{"formula": "Cu8Ga", "sg": "I4/mmm", "xc": "r²SCAN", "density of states within about 0.2 eV of the Fermi level [states/eV per atom]": 0.288}
{"formula": "Cd3Zn2Se3Te2", "sg": "R3m", "case": "at 4 GPa", "xc": "SOGGA", "density of states within about 0.2 eV of the Fermi level [states/eV per atom]": 0.267}
{"formula": "Ti5Co4Ag", "sg": "P4/mmm", "xc": "r²SCAN", "density of states within about 0.2 eV of the Fermi level [states/eV per atom]": 0.623, "spin polarisation near the Fermi level [%]": 55.00, "largest spin moment on one atom [μB]": 1.240}
{"formula": "Fr2AgCl6", "sg": "Fm-3m", "case": "at 1.5 GPa", "xc": "GGA-PBEsol", "density of states within about 0.2 eV of the Fermi level [states/eV per atom]": 0.393}
{"formula": "VRuCoSi3", "sg": "Pmm2", "xc": "WC", "density of states within about 0.2 eV of the Fermi level [states/eV per atom]": 0.530}
{"formula": "PdPt3In4", "sg": "Im-3m", "xc": "BLYP", "density of states within about 0.2 eV of the Fermi level [states/eV per atom]": 0.369}
{"formula": "Ti6C3N", "sg": "C2", "xc": "GGA-PBEsol", "density of states within about 0.2 eV of the Fermi level [states/eV per atom]": 0.494}
{"formula": "CaMn2P2", "sg": "I4/mmm", "case": "+0.5% biaxial strain in the (001) plane", "xc": "TM", "density of states within about 0.2 eV of the Fermi level [states/eV per atom]": 0.646, "spin polarisation near the Fermi level [%]": -47.35, "largest spin moment on one atom [μB]": 1.227, "measured": "unstrained CaMn2P2 (P-3m1): ordered moment 4.2 μB (single crystal, for Mn, 6 K, single-crystal neutron diffraction)"}
{"formula": "YIn4", "sg": "P21/m", "xc": "HSE", "density of states within about 0.2 eV of the Fermi level [states/eV per atom]": 0.347}
{"formula": "Ti2GaN MAX phase", "case": "+1.5% uniaxial strain along [0001]", "xc": "GGA-PBEsol", "density of states within about 0.2 eV of the Fermi level [states/eV per atom]": 0.407, "energy relative to the unstrained cell [meV/atom]": 2.106, "uniaxial stress, positive in tension [GPa]": 3.621}
{"formula": "K2Ag2CuPdS4", "sg": "Cm", "case": "on the lattice of K2Na2CuPdS4", "xc": "BEEF-vdW", "remark": "doubtful: a control may not isolate what it is meant to, or may not be quite as described", "density of states within about 0.2 eV of the Fermi level [states/eV per atom]": 0.236}
{"formula": "La2Pt3Hg3", "sg": "Amm2", "case": "-0.8% biaxial strain in the (001) plane", "xc": "GGA-PBEsol", "density of states within about 0.2 eV of the Fermi level [states/eV per atom]": 0.524, "energy relative to the unstrained cell [meV/atom]": 1.014, "mean in-plane stress, positive in tension [GPa]": -0.965}
{"formula": "WCo3", "sg": "P-6m2", "xc": "PBEsol+SOC", "density of states within about 0.2 eV of the Fermi level [states/eV per atom]": 1.124, "largest spin moment on one atom [μB]": 1.633, "largest orbital moment on one atom, in size [μB]": 0.090}
{"formula": "Pd5Cu3", "sg": "I4mm", "xc": "GGA-PBEsol", "density of states within about 0.2 eV of the Fermi level [states/eV per atom]": 1.018, "shear modulus (Hill average) [GPa]": 60.82, "Young's modulus (Hill average) [GPa]": 164.9, "elastic constant C11 [GPa]": 237.2, "elastic constant C12 [GPa]": 174.3, "elastic constant C13 [GPa]": 167.9}
{"formula": "Zr2NbRh2", "sg": "Immm", "xc": "HSE", "density of states within about 0.2 eV of the Fermi level [states/eV per atom]": 0.643, "shear modulus (Hill average) [GPa]": 41.95, "Young's modulus (Hill average) [GPa]": 116.4, "Poisson's ratio (Hill average)": 0.388, "longitudinal speed of sound in a polycrystal [km/s]": 5.168, "transverse speed of sound in a polycrystal [km/s]": 2.214}
{"formula": "NbVI6", "sg": "P-31m", "case": "+1.5% uniaxial strain along [11-20], other dimensions held", "xc": "LDA", "density of states within about 0.2 eV of the Fermi level [states/eV per atom]": 0.795, "spin polarisation near the Fermi level [%]": 70.08, "largest spin moment on one atom [μB]": 2.265}
{"formula": "Nb3Au4", "sg": "I4/mmm", "xc": "GGA-PBEsol", "density of states within about 0.2 eV of the Fermi level [states/eV per atom]": 0.743}
{"formula": "Nb2AlN", "sg": "P63/mmc", "case": "+2.4% biaxial strain in the (10-10) plane", "xc": "r2SCAN+SOC", "density of states within about 0.2 eV of the Fermi level [states/eV per atom]": 0.280}
{"formula": "La2Pd2Ag", "sg": "Cmmm", "case": "-2% biaxial strain in the (001) plane", "xc": "GGA-PBEsol", "density of states within about 0.2 eV of the Fermi level [states/eV per atom]": 0.688, "energy relative to the unstrained cell [meV/atom]": 7.397, "mean in-plane stress, positive in tension [GPa]": -2.511}
{"formula": "TeO2Br2", "sg": "P4/mmm", "xc": "r2SCAN+D3(BJ)", "density of states within about 0.2 eV of the Fermi level [states/eV per atom]": 0.508}
{"formula": "PtNi4", "sg": "I4/m", "case": "+0.8% biaxial strain in the (001) plane", "xc": "LDA", "density of states within about 0.2 eV of the Fermi level [states/eV per atom]": 1.582, "spin polarisation near the Fermi level [%]": -71.55, "largest spin moment on one atom [μB]": 0.621}
{"formula": "AuIn2SnBi", "sg": "P3m1", "case": "+3% biaxial strain in the (0001) plane", "xc": "r²SCAN", "density of states within about 0.2 eV of the Fermi level [states/eV per atom]": 0.431, "mean in-plane stress, positive in tension [GPa]": 1.455}
{"formula": "MoSi2-type Ti2Pd", "sg": "I4/mmm", "case": "+1.5% shear strain between [100] and [001]", "xc": "LDA", "density of states within about 0.2 eV of the Fermi level [states/eV per atom]": 0.665, "mean Fermi velocity [10⁵ m/s]": 4.001}
{"formula": "Au4Ni", "sg": "I4/mmm", "xc": "WC", "density of states within about 0.2 eV of the Fermi level [states/eV per atom]": 0.502}
{"formula": "TaVPt8", "sg": "Cmmm", "xc": "rMS-RPBEl", "remark": "doubtful: the k-mesh, or the interpolation on it, may be too coarse", "density of states within about 0.2 eV of the Fermi level [states/eV per atom]": 1.094}
{"formula": "Ta4Co5", "sg": "I4/mmm", "xc": "r²SCAN", "density of states within about 0.2 eV of the Fermi level [states/eV per atom]": 1.019}
{"formula": "MoWCo4Ni2", "sg": "Cmmm", "case": "+2.4% biaxial strain in the (010) plane, other dimensions held", "xc": "r²SCAN", "density of states within about 0.2 eV of the Fermi level [states/eV per atom]": 1.151, "energy relative to the unstrained cell [meV/atom]": 23.96, "mean in-plane stress, positive in tension [GPa]": 13.09}
{"formula": "CsHg", "sg": "Pm-3m", "xc": "r2SCAN+rVV10+SOC", "density of states within about 0.2 eV of the Fermi level [states/eV per atom]": 1.065, "mean Fermi velocity [10⁵ m/s]": 4.641}
{"formula": "Hf2V3Co", "sg": "R-3m", "case": "at 15 GPa", "xc": "WC", "density of states within about 0.2 eV of the Fermi level [states/eV per atom]": 0.831}
{"formula": "Hf2PtSi2", "sg": "C2/m", "case": "on the lattice of Hf2NiSi2", "xc": "GGA-PBEsol", "density of states within about 0.2 eV of the Fermi level [states/eV per atom]": 0.461, "shear modulus (Hill average) [GPa]": 75.80, "Young's modulus (Hill average) [GPa]": 204.9, "Poisson's ratio (Hill average)": 0.352, "longitudinal speed of sound in a polycrystal [km/s]": 5.003, "transverse speed of sound in a polycrystal [km/s]": 2.393}
{"formula": "Ca2Zn4AlGa3", "sg": "C222", "xc": "r²SCAN", "density of states within about 0.2 eV of the Fermi level [states/eV per atom]": 0.310, "shear modulus (Hill average) [GPa]": 36.45, "Young's modulus (Hill average) [GPa]": 92.32, "Poisson's ratio (Hill average)": 0.266, "longitudinal speed of sound in a polycrystal [km/s]": 4.735, "transverse speed of sound in a polycrystal [km/s]": 2.672}
{"formula": "ThPb", "sg": "R-3m", "xc": "HSE", "remark": "doubtful", "density of states within about 0.2 eV of the Fermi level [states/eV per atom]": 0.655, "mean Fermi velocity [10⁵ m/s]": 6.151}